First-principles data

Ag<sub>2</sub>SrO<sub>2</sub> in P-3m1
functional: BLYP
volume: 17.4 Å³/atom

rhombohedral S
functional: PET-OMAD-S+D3(BJ) (machine-learned potential)
volume: 20.0 Å³/atom
measured: volume 23.56 Å³/atom (183 K, diffraction)

Mn4NiIr3 in I4/mmm
functional: MACE-MPA-0 (machine-learned potential)
volume: 13.7 Å³/atom

Na2HgSnSSe3 in Cm
functional: r2SCAN
volume: 27.3 Å³/atom

YNiAl<sub>4</sub>Sn<sub>2</sub> in R-3m
functional: PET-OMat-S (machine-learned potential)
volume: 21.3 Å³/atom

Hf<sub>4</sub>ZrS<sub>9</sub>Te in P3m1, -0.5% biaxial strain parallel to (0001)
functional: rev-vdW-DF2
volume: 22.7 Å³/atom

KCl<sub>2</sub> in Fm-3m
functional: rev-vdW-DF2
volume: 31.2 Å³/atom

ordered Fe<sub>3</sub>Sn<sub>0.5</sub>Si<sub>0.5</sub> in P4/mmm, uniaxial [110] strain of +2.4%
functional: MACE-MPA-0 (machine-learned potential)
volume: 12.5 Å³/atom